Compound  Theory  V/N [Å3/atom]  measured
MoSi2-type CuZr<sub>2</sub>  EAM (force field)  19.8  volume = 19.33 Å³/atom (diffraction)